When FeMnBaF7 (space group P21/c) is calculated with r2SCAN+U, the effective density of valence states at 300 K is 1.1e+21 per cm³, the distance to the next valence band of its spin is 0.00 eV and the distance to the valence top of the other spin is 2.13 eV. We ran DFT (r2SCAN) on Ca4SbAsO (space group I4mm) and found that its field gradient Vzz (Sb) is -1.75 ×10²¹ V/m², its field gradient's asymmetry (Sb) is 0.00, its quadrupole coupling size (Sb) is 22.9 MHz, its highest NQR line (Sb) is 6.87 MHz, its field gradient Vzz (As) is -2.93 ×10²¹ V/m² and its field gradient's asymmetry (As) is 0.00. When In3ZrHf2 (space group Cmmm) is calculated with DFT (r2SCAN) (remark: metallic, and in good metals electrons carry most of the heat), the bulk over shear modulus is 1.78, the longitudinal sound speed is 4.24 km/s, the transverse sound speed is 2.40 km/s, the mean sound speed is 2.67 km/s, the Debye temperature is 286 K and the minimum lattice thermal conductivity is 0.65 W/(m K). When C5H5N5O (P21/c) is measured, the volume is 9.55 Å³/atom (293 K, diffraction). When anhydrous guanine (C5H5N5O) is calculated with r2SCAN+rVV10, the volume is 8.5 Å³ per atom. When PbLi2Rb3Cl9 (space group P-3m1) is calculated with r2SCAN+SOC, the valence spin splitting is 0.00 meV, the valence spin splitting coefficient α is 0.00 eV Å, the conduction spin splitting is 0.00 meV and the conduction spin splitting coefficient α is 0.00 eV Å. When Ga2Ca2Ba (space group C2/m) is calculated with DFT (r2SCAN), the mean Bader charge (Ba) is 1.11 e, the mean Bader charge (Ca) is 0.96 e and the mean Bader charge (Ga) is -1.52 e. When Mo6Ta5Zr (space group Immm) is calculated with DFT (r2SCAN), the wavelength (dip in reflectance) is 470 nm and the reflectance (dip in reflectance) is 48 %. We ran r2SCAN+rVV10 on Cs2Na2CeS4 (space group C2/m) and found that its distance to the next valence band is 0.10 eV.